| crystal | symmetry | case | experiment | functional | remark | result |
|---|---|---|---|---|---|---|
| Hg2ZnTe3 | I-4m2 | - | - | PET-MAD-S 1.6 (machine-learned potential) | - | minimum optical phonon frequency ω_min at the Γ point (imaginary modes negative) 22.47 cm-1 |
| InSrClBr2 | P2_1/m | (010) facet, 14.1 Å film | - | HSE06 | - | calculated minimum direct band gap 4.060 eV |
| AlIn5P6 | Pmm2 | Mg substitutional on In (site 2 of 3), 1 in 10 | - | SCAN+rVV10 | doubtful: it includes the strain energy of another functional's geometry | substitution energy E_sub 0.2 eV |
| SnTi2TaSe8 | P3m1 | neutral vacant Se site (site 2 of 8), 36-atom cell | - | r2SCAN+D3(BJ) | - | mean outward NN displacement Δr around the defect -0.061 angstrom; maximum atomic displacement in the host lattice 0.649 angstrom |
| MoTa3 | P2_1/m | - | - | r2SCAN+SOC | doubtful: it includes the strain energy of another functional's geometry | ΔEf -0.1 eV atom⁻¹ |
| Ni2Nb | Cmcm | (110) facet, 7.7 Å film | - | HSE06 | - | calculated bandgap 0.0 eV |
| TaPt | Cmcm | (110) surface, 10.8 Å film | - | r2SCAN | - | electronic DOS in a window of about ±0.2 eV centered on the Fermi energy 0.857 states/eV per atom |
| hexagonal yttrium indium oxide | P6_3cm | - | band gap = 3.8 eV (powder, diffuse reflectance edge) | HSE06 | - | calculated largest eigenvalue gap in the neighborhood of the Fermi level 3.553 eV; calculated E_LUMO − E_HOMO 3.553 eV |
| scheelite scandium vanadate | - | As substitutional on vanadium, 1 in 8 | - | HSE06 | - | substitution energy E_sub 3.6 eV |
| MoHf5Si4 | P4/m | - | - | PBEsol | - | electronic DOS in a window of about ±0.4 eV centered on the Fermi energy 0.459 states/eV per atom |
| AlInP2 | Aem2 | Sn substitutional on In (site 1 of 2), 1 in 8 | - | HSE06 | doubtful: it includes the strain energy of another functional's geometry | substitution energy E_sub 1.6 eV |
| In2BiSbTe6 | Pm | 2D form, 1 layer | - | r2SCAN+D3(BJ) | - | cleavage energy 0.3 J/m2 |
| Zr2Ta3NbN2 | P4mm | - | - | r2SCAN | - | theoretical density 11.42 g/cm³; mean distance to the closest neighbouring atom 2.305 angstrom; nearest-neighbor distance averaged over Nb atoms 2.803 angstrom; nearest-neighbor distance averaged over Ta atoms 2.336 angstrom |
| Na2K3RbAs2 | P3m1 | (11-20) facet, 5.3 Å film | - | LDA | - | electron affinity 2.4 eV |
| Pt3Rh | Pm-3m | Pd substitutional on Pt, 8.33% Pd | - | r2SCAN | - | electronic DOS in a window of about ±0.4 eV centered on the Fermi energy 1.565 states/eV per atom |
| TaNbMoMn | F-43m | (110) surface, 11.0 Å film | - | PBEsol | - | electronic DOS in a window of about ±0.2 eV centered on the Fermi energy 0.846 states/eV per atom; spin polarization near EF -3.94 %; maximum local spin moment 2.102 μB |
| calcium peroxide | C2/c | (010) facet, 8.9 Å film | - | LDA | - | calculated bandgap 2.0 eV |
| tricalcium tungstate | R-3 | Ta substitutional on W (site 1 of 2), 1 in 4 | - | r2SCAN | doubtful | substitution energy E_sub 0.2 eV |
| NiRu4Y5 | P4/mmm | (110) facet, 4.8 Å film | - | r2SCAN+rVV10 | - | surface energy γ 1.6 J/m2 |
| Hg2OCl | P-1 | - | - | HSE06 | - | calculated largest eigenvalue gap in the neighborhood of the Fermi level 2.781 eV; calculated E_LUMO − E_HOMO 2.781 eV |
| Al3NiY | Pnma | (001) facet, 5.3 Å film | - | PBEsol | - | surface energy γ 1.8 J/m2 |
| Ti2PdCu2 | P4/nmm | (110) surface, 4.5 Å film | - | HSE06 | - | work function 4.2 eV |
| Sn4Au4SrBa3 | C2/m | - | - | PBEsol | - | theoretical density 8.147 g/cm³; mean distance to the closest neighbouring atom 2.978 angstrom; lattice constant a 20.51 angstrom; lattice constant b 4.696 angstrom; cell length c 8.118 angstrom; lattice angle β of the conventional cell 113.3 degrees |
| In3Au2 | P6_3/mmc | - | - | PET-OMAD-S (machine-learned potential) | - | minimum optical phonon frequency ω_min at the Γ point (imaginary modes negative) 31.30 cm-1 |